{"compound": "orthorhombic Al3As2Sb", "space_group": "Imm2, No. 44", "method": "PET-OMat-S (machine-learned potential)", "volume [Å³ per atom]": 25.6}
{"compound": "cubic Mo6CuPt", "space_group": "Pm-3, No. 200", "method": "PBEsol", "volume [Å³ per atom]": 14.8}
{"compound": "Au4Ag", "space_group": "R-3m", "method": "EAM (force field)", "volume [Å³ per atom]": 16.9}
{"compound": "orthorhombic KLaTi2O6", "space_group": "Amm2, No. 38", "method": "PBEsol", "volume [Å³ per atom]": 11.8}
{"compound": "monoclinic In2Si2O7", "space_group": "C2/m, No. 12", "system": "at 3 gigapascals", "method": "PET-OMat-S (machine-learned potential)", "volume [Å³ per atom]": 12.2, "measured": "In2Si2O7 (C2/m) at ambient pressure: volume 11.89 Å³/atom (300 K, diffraction)"}
{"compound": "orthorhombic ordered W0.5Mo0.5", "space_group": "Pmm2, No. 25", "system": "uniaxial strain ∥ [010]: -1.2%", "method": "PBEsol", "volume [Å³ per atom]": 15.4}
{"compound": "tetragonal CeHfN2", "space_group": "P4/mmm, No. 123", "method": "PBEsol", "volume [Å³ per atom]": 13.4}
{"compound": "monoclinic ordered Ga0.75Al0.25Sb0.25P0.25As0.5", "space_group": "Pm, No. 6", "system": "(001) in-plane biaxial strain of -0.75%", "method": "PBEsol", "volume [Å³ per atom]": 23.2}
{"compound": "GeO2", "space_group": "I-4m2", "method": "LDA", "volume [Å³ per atom]": 16.2, "measured": "GeO2 (P42/mnm): volume 9.22 Å³/atom (diffraction)"}
{"compound": "trigonal ordered CdS0.5Se0.5", "space_group": "P3m1, No. 156", "method": "PET-OMat-S (machine-learned potential)", "volume [Å³ per atom]": 28.0}
{"compound": "trigonal ordered Ge0.25Si0.75", "space_group": "P3m1, No. 156", "system": "(0001) in-plane biaxial strain of +1.2%", "method": "GFN1-xTB (tight binding)", "volume [Å³ per atom]": 22.9}
{"compound": "trigonal TiSiC2", "space_group": "P3m1, No. 156", "system": "uniaxial strain ∥ [1-100]: +1.5%", "method": "PET-OMAD-S (machine-learned potential)", "volume [Å³ per atom]": 11.7}